## Ga4SnSe7 (Pc)
BLYP results
formation energy: -0.6 eV per atom

## tetragonal pentamolybdenum trisilicide (I4/mcm)
r2SCAN-L results
volume: 14 Å³ per atom
measured: volume 14.17 Å³/atom (diffraction)

## monoclinic chromium tetraphosphide (CrP4) (C2/c)
vdW-DF2 results
formation energy: -0.2 eV per atom

## MgIn2S4 (Imma)
HSEsol results
calculated band gap: 2.0 eV

## alpha-tungsten monoboride
vdW-DF2 results
volume: 11 Å³ per atom
measured: volume 10.27 Å³/atom (diffraction)

## rhombohedral cobalt carbonate (CoCO3) (R-3c)
BEEF-vdW results
bulk modulus: 104 GPa
measured: bulk modulus 125 GPa

## trigonal cesium hexafluorohafnate (Cs2HfF6) (P-3m1)
HSEsol results
calculated band gap: 9.5 eV

## YGa2 (P6/mmm)
revPBE+D3 results
formation energy: -0.7 eV per atom
measured: formation enthalpy -204.3 kJ/mol (powder, high-temperature direct synthesis calorimetry)

## half-Heusler SnPtTi (F-43m)
rVV10 results
formation energy: -0.7 eV per atom

## tetragonal bismuth copper oxyselenide (BiCuOSe) (P4/nmm)
RPBE results
isotropic shear modulus: 24.1 GPa
isotropic Young's modulus: 64.5 GPa
isotropic Poisson's ratio: 0.339
elastic constant C11: 123 GPa
elastic constant C12: 50.1 GPa
elastic constant C13: 45.6 GPa
measured: Young's modulus 76.5 GPa (tetragonal, ZrSiCuAs type), Poisson's ratio 0.25

## LiCaAlF6 (P-31c)
HSEsol results
bulk modulus: 74 GPa

## pyrite-type osmium ditelluride
HSE06, corrected for spin-orbit coupling results
calculated least direct gap: 0.44 eV

## monoclinic gallium oxide
DFT (LDA) results
bulk modulus: 183 GPa
measured: bulk modulus 185 GPa (β, 298 K, Voigt average of measured single-crystal stiffnesses)

## β-potassium chromate
HSE06+D3 results
formation energy: -1.9 eV per atom
measured: formation enthalpy -1383 kJ/mol (orthorhombic, 298 K)

## orthorhombic Sn3CdCs2Se8 (P2_12_12_1)
PBE0 results
calculated band gap: 3.0 eV
measured: band gap 2.16 eV (orthorhombic)

## monoclinic In2Na2SiS6 (Cc)
vdW-DF2 results
lattice constant a: 12.470 Å
lattice constant b: 7.854 Å
lattice constant c: 12.674 Å
cell angle β: 109.10 degrees